Computed values

Task: estimate the LMBJ result for O3PtSr (P63mc, no. 186) (in the unit cell of SrNiO3).
Answer: theoretical smallest valence-to-conduction band gap at the same k-point 1.346 eV

Task: estimate the HSE06 result for Al3N4Sc (P3m1, no. 156) (+0.5% isotropic strain within the (0001) plane).
Answer: theoretical smallest valence-to-conduction band gap at the same k-point 4.258 eV

Q: What does r2SCAN give for Al5As2Sb3 (I-4m2, no. 119) (in the unit cell of Ga5As2Sb3)?
A: The theoretical energy band gap is 1.3 eV.

Q: What does MACE-MPA-0 (machine-learned potential) give for AuCuGa (P3m1, no. 156)?
A: The C11 is 141.0 GPa, the C12 is 85.94 GPa, the C13 is 71.60 GPa, the C33 is 132.9 GPa and the C44 is 7.21 GPa.

Q: What does PET-OMat-S (machine-learned potential) give for Y2RuNiZn (Imm2) (remark: without LO-TO splitting)?
A: The highest phonon wavenumber at q = 0 (without LO–TO splitting) is 201 cm^-1.

Q: What does PET-OMat-S (machine-learned potential) give for Mg2MoO8Sc2W (C2/m, no. 12) (at 10 GPa) (remark: not the ground state; doubtful: it relaxed to a cell whose proportions differ from the given one's by over 8%; without LO-TO splitting)?
A: The highest phonon wavenumber at q = 0 (without LO–TO splitting) is 646 cm^-1.

Experiment gives AlFe (Pm-3m) a volume of 12.32 Å³/atom (diffraction).
Q: What does r2SCAN give for B2 AlFe?
A: The volume is 12 Å^3/atom.

Q: What does r2SCAN+D3(BJ)-ATM+SOC give for Hf3S3Se2Te (R3)?
A: The average electron effective mass is 0.56 m_e.

In experiments on LuO4Ta (P2/c), a = 5.237, b = 5.424, c = 5.058 Å (M'-type fergusonite, P2/a, ceramic, P2/a setting, powder XRD, on the paper's own axes). In experiments on LuO4Ta (phase not stated), the density is 9.75 g/cm³.
Task: estimate the r2SCAN result for M'-LuO4Ta (P2/c, no. 13).
Answer: mass per unit volume 9.718 g/cm³, mean nearest-neighbour distance 1.972 angstrom, cell length a 5.068 angstrom, lattice constant b 5.422 angstrom, lattice constant c 5.252 angstrom and angle between the a and c axes of the conventional cell 96.15 degrees

Experiment gives unstrained MgTiO3 (geikielite (hexagonal), R-3) a refractive index of 2.19 (mean index).
Task: estimate the PBEsol result for MgTiO3 (Cmcm) (on the lattice of MgGeO3).
Answer: lowest zone-center optical phonon frequency (negative if imaginary) -55.91 cm^-1, mean electronic dielectric constant ε∞ 5.747 and isotropically averaged refractive index n(λ → ∞) 2.397

Q: What does PBEsol give for Al3Ru4Zr (P4/mmm, no. 123)?
A: The D(E) averaged from about 0.2 eV below to about 0.2 eV above EF is 0.736 states/eV per atom, the G_Hill is 99.75 GPa, the Young's modulus (Voigt–Reuss–Hill average) is 258.6 GPa, the C11 is 349.5 GPa, the C12 is 128.7 GPa and the C13 is 151.9 GPa.

Q: What does optB88-vdW give for Ca2InPd2 (Immm, no. 71) (in the unit cell of Ca2Pd2Ag)?
A: The D(E) averaged from about 0.2 eV below to about 0.2 eV above EF is 0.574 states/eV per atom.

Task: estimate the r2SCAN result for BaK2HfSe3S (P1).
Answer: G_Hill 10.64 GPa, Young's modulus (Voigt–Reuss–Hill average) 27.60 GPa, Voigt-Reuss-Hill Poisson ratio ν_VRH 0.297, longitudinal sound speed in the polycrystalline material 2.987 km s⁻¹ and vt (polycrystal) 1.605 km s⁻¹

Q: What does r2SCAN give for CuLaS3Sn (P21/m, no. 11) (remark: doubtful: it relaxed to a cell whose proportions differ from the given one's by over 8%)?
A: The bulk modulus K is 36 GPa.

Q: What does AM05 give for MgCd2InPd6Si2 (R3m) (remark: doubtful: it includes the strain energy of another functional's geometry)?
A: The E_form is -0.6 eV per atom.

Q: What does PET-MAD-S 1.6 (machine-learned potential) give for Al5As3P2 (R3m, no. 160)?
A: The bulk modulus K is 72 GPa.